Computed values

Within PBE, SnRuSr2O6 (I4/m, no. 87) is found to have a total magnetic moment per atom of 0.20 μ_B/atom.
Within PBE+U, Rh5Eu2Si4 (Fmmm, no. 69) is found to have a total magnetic moment per atom of 1.29 μ_B/atom.
In the lab, AlMn3C (cubic perovskite, Pm-3m) at ambient pressure shows a saturation moment per atom of 0.75 μB. AlMn3C (Pm-3m, no. 221) (10 GPa) was studied in RPBE, where its total magnetic moment per atom equals 0.78 μ_B/atom.
When Fe0.25Co0.25Ni0.25Pt0.25 (alloy, Fm-3m) is measured, the saturation moment per atom is 1.464 μB (magnetization isotherm at 50 K). FeCoPtNi (Pmmm) was studied in r²SCAN, where its total magnetic moment per atom equals 1.48 μ_B/atom.
FeTaP2Cl2 (P-6m2) was studied in PBE, where its total magnetic moment per atom equals 0.09 μ_B/atom.
CoCuGeO4 (Imma, no. 74) was studied in PBE+U, where its total magnetic moment per atom equals 0.29 μ_B/atom.
CeC3O6H3 (R3m, no. 160) (biaxially strained by +2% in the (0001) plane) was studied in r²SCAN, where its total magnetic moment per atom equals 0.08 μ_B/atom.
Within PBE, vanadium(II) selenide (VSe) (P63/mmc, no. 194) (cell parameters taken from NiSe) (remark: doubtful) is found to have a total magnetic moment per atom of 0.78 μ_B/atom.
Within LDA, EuScAl8 (C2/m) is found to have a total magnetic moment per atom of 0.68 μ_B/atom.
Within LDA, dicalcium ruthenate (Ca2RuO4) (Cmce, no. 64) (uniaxial strain ∥ [010]: +1.5%) is found to have a total magnetic moment per atom of 0.14 μ_B/atom.
MnHfCa2O6 (Fm-3m, no. 225) was studied in r²SCAN, where its total magnetic moment per atom equals 0.00 μ_B/atom.
cobalt monoaluminide (CoAl) (R-3m, no. 166) was studied in PBE, where its total magnetic moment per atom equals 0.67 μ_B/atom.
Within PBEsol, NiPtCoFe5 (P4/mmm, no. 123) is found to have a total magnetic moment per atom of 1.91 μ_B/atom.
Within PBE, ordered Ba0.5Sr0.5RuO3 (Imm2, no. 44) (biaxially strained by -0.8% in the (001) plane) is found to have a total magnetic moment per atom of 0.38 μ_B/atom.
CuV2O6 (P-1) (+1.5% biaxial strain in the (010) plane, other dimensions held) was studied in PBE, where its total magnetic moment per atom equals 0.11 μ_B/atom.
Experiment gives MnIrSb (F-43m) a saturation moment per atom of 1.27 μB (C1_b half-Heusler). half-Heusler MnIrSb (F-43m, no. 216) was studied in r²SCAN, where its total magnetic moment per atom equals 1.10 μ_B/atom.